NaSi (space group P3m1, no. 156) / rev-vdW-DF2 / atomic volume: 25.8 Å³ per atom; vs measured: NaSi (C2/c): volume 24.23 Å³/atom (293 K, diffraction)
Ca2Fe3CoSi4 (space group C222, no. 21) / PET-OMat-S (machine-learned potential) / atomic volume: 15.3 Å³ per atom